Computed values

orthorhombic IrSn [Cmcm, No. 63]
functional: r²SCAN
unit-cell parameter a: 3.999 Å
length of lattice vector b: 6.911 Å
c: 5.641 Å
volumetric mass density: 13.25 g/cm3
mean nearest-neighbour distance: 2.703 Å
average distance between Sn and its 6 nearest neighbours: 2.703 Å

tetragonal Ce2Ni5C3 [P4/mbm, No. 127], point defect Si_C (7-fold site), 1 of 12 replaced
functional: r²SCAN
remark: doubtful
DOS within ~0.4 eV of EF: 0.690 states/eV per atom
spin polarisation near the Fermi level: -0.31 %
net μ_spin per cell: 0.400 μ_B
largest single-site spin moment (m_max): 0.777 μ_B

monoclinic MgPb3S4 [C2/m, No. 12]
functional: LDA
calculated E_LUMO − E_HOMO: 0.000 eV

HfSeTe [F-43m], (100) surface, 9.7 Å film
functional: MS-PBEl
IP: 4.93 eV

TiRu3RhAl3 [P4mm], (110) surface, 10.6 Å film
functional: r²SCAN
WF: 4.66 eV

monoclinic SnGe4Si [Pm, No. 6], point defect Si_Sn^{0} (next to 4 Ge), 24-atom supercell, referenced to the pure elements
functional: BEEF-vdW
remark: doubtful: it includes the strain energy of another functional's geometry
E_f: -0.32 eV

orthorhombic Sc2Pt2Ga [Immm, No. 71]
functional: HSE06
DOS within ~0.2 eV of EF: 0.383 states/eV per atom

triclinic potassium hydrogen selenite (KHSeO3) [P-1, No. 2]
functional: HSE06
V/N: 15.0 Å³/atom

ZrMoO4 [Cmmm]
functional: r²SCAN
ΔEf: -2.79 eV/atom

monoclinic Ba2Pd5B4 [C2/m, No. 12], point defect Ga_B (9-fold site), 1 of 12 replaced
functional: r²SCAN
unit-cell parameter a: 10.57 Å
length of lattice vector b: 5.649 Å
c: 7.756 Å
mean dopant-site bond length (CN = 2): 2.099 Å
change in cell volume per atom: 2.655 %

IrMoO5 [Amm2], Al substituting for Ir, 1 in 4
functional: MS-PBEl
remark: doubtful
DOS within ~0.4 eV of EF: 0.310 states/eV per atom

LaIrAs2 [R-3m], neutral Ir vacancy, 32-atom cell, from the pure elements
functional: PBEsol
E_f: 2.88 eV

velikite (Cu2HgSnS4), point defect Al_Cu, 1 of 8 replaced
functional: HSE06
remark: doubtful
calculated largest eigenvalue gap in the neighborhood of the Fermi level: 0.495 eV
measured: undoped Cu2HgSnS4 (I-42m): band gap = 0.9 eV (powder, diffuse reflectance)

orthorhombic BaCoSi2(100) surface [Pmmn, No. 59], 9.7 Å thin film
functional: HSE06
remark: doubtful: it includes the strain energy of another functional's geometry
specific surface energy: 1.06 J/m^2

triclinic Ga5AlP5As [P1, No. 1], point defect P_Ga^{0} (site 4 of 5), 24-atom supercell
functional: MGGAC
calculated largest eigenvalue gap in the neighborhood of the Fermi level: 0.833 eV
calculated E_LUMO − E_HOMO: 0.000 eV

rhombohedral SnGe3Si [R3m, No. 160]
functional: r²SCAN+rVV10
DOS within ~0.4 eV of EF: 0.046 states/eV per atom

Ba2TmCu3O6 [P4/mmm]
functional: HSE06
largest single-site spin moment (m_max): 1.987 μ_B

tetragonal Fe2Pd3Au(110) surface [P4/mmm, No. 123], 3.9 Å thin film
functional: PET-OMat-S (machine-learned potential)
specific surface energy: 1.57 J/m^2

monoclinic Y2PbTe4 [C2/m, No. 12]
functional: BEEF-vdW
electron effective mass: 0.29 m₀

Mo2CuAl9 [P312], neutral Cu-on-Mo antisite (next to 12 Al), 36-atom cell
functional: r²SCAN+rVV10
DOS within ~0.4 eV of EF: 0.378 states/eV per atom

tetragonal Ta4Nb(001) surface [I4/m, No. 87], 8.2 Å thin film
functional: HISS
WF: 3.65 eV

monoclinic Cu2HgSiS2Te2 [C2, No. 5]
functional: HSE06
calculated largest eigenvalue gap in the neighborhood of the Fermi level: 1.095 eV
calculated E_LUMO − E_HOMO: 1.095 eV

monoclinic Y3Ag3Ga8 [C2/m, No. 12], point defect Sc_Y (17-fold site), 1 of 6 replaced
functional: r²SCAN
ΔE_sub: 0.56 eV

orthorhombic cesium lead tribromide (CsPbBr3) [Cmcm, No. 63]
functional: r²SCAN
B0: 17 GPa
measured: CsPbBr3 (Pnma): bulk modulus = 15.5 GPa